Sc5RhPd4 (space group P4/mmm), +2% biaxial strain in the (100) plane; DFT-r2SCAN; cell volume per atom 18.0 A^3/atom
Ag2Co8Ni (space group C2/m); DFT-PBEsol; cell volume per atom 11.6 A^3/atom
CuGeSiP3 (space group P1), Cm order with 71% unlike pairs; DFT-PBEsol; cell volume per atom 18.4 A^3/atom
Sr3SiO (space group Imma), +0.5% biaxial strain in the (100) plane; DFT-PBEsol; cell volume per atom 25.0 A^3/atom; vs measured: unstrained Sr3SiO (Pnma): volume = 25.54 Å³/atom (diffraction)